Calculated properties

According to PBEsol, Sn$_2$GeSi$_5$ in Pm (+1.5% biaxial strain parallel to (100)) has a calculated band gap of 0.00 eV. At the LDA level, MgCu$_6$O$_7$ in C2/m (remark: doubtful) shows an energy of formation of -1.05 eV per atom. At the HSE06 level, WPbSi$_2$O$_8$ in Pm shows a calculated band gap of 1.49 eV. According to LDA, BiVS4 in P2/m (+1% biaxial strain in the (100) plane) has a net moment of 0.00 μB per atom. According to rVV10, GeBi$_2$S$_2$Te$_2$ in R3m (P = 0.5 GPa) has a change in volume of -1.299 %. At the SCAN level, NaAlTe$_2$ in I4/mcm (uniaxial [100] strain of +3%) shows a mean electron mass of 0.31 electron masses. At the PBEsol level, Ti$_2$NbMoS$_8$ in C2/m (-0.5% biaxial strain parallel to (100)) shows a volume of 17.9 Å³ per atom. At the r2SCAN level, Cu$_2$TaN$_2$Br in P$\bar{6}$m2 shows a density of states within about 0.2 eV of the Fermi level of 0.677 states/eV per atom. According to PBEsol, ZrGeO4 in P-4m2 (remark: doubtful: it includes the strain energy of another functional's geometry) has an energy of formation of -2.38 eV per atom. At the MACE-MPA-0 (machine-learned potential) level, TiAl$_3$O$_6$ in R3 shows an elastic constant C44 of 99.53 GPa. At the PBEsol level, In3Al3Sb3PAs2 in Cm (at 0.5 GPa) shows a lattice constant a of 15.94 Å, a lattice constant b of 4.247 Å, a lattice constant c of 10.18 Å, a density of 4.871 g/cm³, a mean distance to the nearest neighbour of 2.557 Å and a shortest distance from Al to its first shell of neighbours of 2.406 Å. According to PBEsol, orthorhombic perovskite scandium orthoaluminate (uniaxial [001] strain of +1.5%) (remark: doubtful: the differences between the cells may be largely numerical noise or rounding) has a hole mass (harmonic mean over directions) of 1.066 m_e. At the PBEsol level, Mn$_3$SSe$_2$ in C2/m (+4.5% biaxial strain in (010), no Poisson relaxation) shows a calculated band gap of 0.47 eV. At the MACE-MPA-0+D3(BJ) (machine-learned potential) level, In$_3$Ga$_4$AlSe$_8$ in P3m1 (uniaxial [1$\bar{1}$00] strain of +2%) shows an energy relative to the unstrained cell of 2.209 meV/atom and a uniaxial stress, positive in tension of 1.329 GPa. According to PET-OMat-S+D3(BJ) (machine-learned potential), Sc$_4$InN$_5$ in I4/mmm (remark: without LO-TO splitting) has a top optical phonon of 634 cm⁻¹. At the rSCAN level, a sheet of Sn2SiTe4Se2 shows a density of states within about 0.2 eV of the Fermi level of 0.215 states/eV per atom. At the PET-OMAD-S (machine-learned potential) level, HgBiAlTe$_4$ in I$\bar{4}$ shows a volume of 33.9 Å³ per atom. At the SevenNet-0 (machine-learned potential) level, MgZn$_6$O$_7$ in Cm (+0.5% biaxial strain parallel to (001)) shows an energy relative to the unstrained cell of 0.244 meV/atom and a mean in-plane stress, positive in tension of 0.632 GPa. At the rev-vdW-DF2 level, PtPdSi in F$\bar{4}$3m shows a calculated band gap of 0.00 eV. At the PW91 level, HfZrS$_4$ in Pmmn (remark: doubtful: it includes the strain energy of another functional's geometry) shows an energy of formation of -1.35 eV per atom. At the HSE06@PBE level, AuBiTe$_2$O$_8$ in P2 shows a calculated band gap of 1.93 eV. According to LDA, Al$_8$P$_7$As in Cm has a hole mass (harmonic mean over directions) of 0.322 m_e. According to r2SCAN, RbMoIn2F6 in Fm-3m has a mean electron mass of 0.52 electron masses. According to PBEsol, kyanite (Al$_2$SiO$_5$) (P = 4.5 GPa) has a hole mass (harmonic mean over directions) of 2.275 m_e. According to r2SCAN, a sheet of ZrTiSe4 (+1.6% biaxial strain in its plane) has an electron affinity of 5.43 eV. According to PBEsol, Ru$_2$PS in Pmm2 (remark: doubtful: it includes the strain energy of another functional's geometry) has an energy of formation of -0.20 eV per atom. At the PBEsol level, B1 calcium monotelluride (uniaxial [001] strain of -1%) shows a calculated smallest direct gap of 2.449 eV. At the PBEsol level, arsenopyrite (iron arsenide sulfide) (-1% biaxial strain parallel to (100)) shows a lattice constant a of 5.682 Å, a lattice constant b of 5.549 Å, a lattice constant c of 5.639 Å, a density of 6.557 g/cm³, a mean distance to the nearest neighbour of 2.220 Å and a shortest distance from As to its first shell of neighbours of 2.333 Å. As measured, FeAsS (P21/c) has a = 5.761, b = 5.684, c = 5.767 Å (single crystal, 298 K, single-crystal X-ray diffraction, on the paper's own axes). As measured, unstrained FeAsS (arsenopyrite, P21/c) has a density of 6.18 g/cm³ (calculated from cell, X-ray cell). At the PBE level, La$_2$Ni$_2$I in P$\bar{6}$m2 shows a density of states within about 0.2 eV of the Fermi level of 1.020 states/eV per atom. At the SevenNet-0 (machine-learned potential) level, a 2D sheet of titanium(II) bromide (-1.2% uniaxial strain along the shortest lattice vector) shows an energy relative to the unstrained cell of 0.659 meV/atom and a uniaxial stress, positive in tension of -0.487 N/m. At the PBEsol level, BaYMn$_2$O$_5$ in P4/mmm (remark: not the ground state) shows a density of states within about 0.2 eV of the Fermi level of 0.287 states/eV per atom, a spin polarisation near the Fermi level of 9.18 % and a largest spin moment on one atom of 3.548 μB. Experimentally, BaYMn2O5 (P4/nmm) has an ordered moment of 2.91 μB (for Mn, powder neutron diffraction). According to PBE, NiAs-type TiAs in P63/mmc has an energy of formation of -0.92 eV per atom.